First-principles data

Compound & Symmetry & Method & Remark & Atomic volume [Å³/atom] & experiment \\
\hline
Ca2N & R-3m & DFT (PBEsol) & - & 23.2 & volume = 24.02 Å³/atom (298 K, diffraction) \\
In4Se3 & Pnnm & LAK & - & 31.8 & - \\
filled skutterudite LaFe4Sb12 & - & revPBE & - & 23.2 & - \\
rock-salt YbSe & - & vdW-DF2 & - & 27.6 & volume = 22.67 Å³/atom (diffraction) \\
CsCeCdSe3 & #63 & revTPSS & - & 33.8 & volume = 32.91 Å³/atom (153 K, diffraction) \\
NbMn2 & P63/mmc & DFT (PBEsol) & - & 12.7 & - \\
OsO4 & #15 & PBE0 & - & 20.5 & OsO4 (C2): volume = 16.43 Å³/atom (diffraction) \\
D022 NbAl3 & #139 & vdW-DF3-opt2 & - & 15.8 & - \\
Ba3MgNb2O9 & #164 & HSEsol & - & 13.3 & volume = 13.65 Å³/atom (diffraction) \\
LaNiC2 & Amm2 & MS2 & - & 13.7 & - \\
LiEuPSe4 & #40 & BLYP & it relaxed far from the starting structure & 31.5 & - \\
kalininite (ZnCr2S4) & - & SCAN & - & 17.8 & volume = 17.72 Å³/atom (diffraction) \\
Na2Ti2Sb2O & #139 & vdW-DF2 & - & 21.8 & volume = 20.40 Å³/atom (diffraction) \\
CsOH & #36 & LAK & - & 18.9 & - \\
ZnMn2O4 & I41/amd & LAK & - & 11.1 & volume = 10.80 Å³/atom (diffraction) \\
TlBiS2 & R-3m & r2SCAN0 & - & 27.1 & volume = 26.59 Å³/atom (295 K, diffraction) \\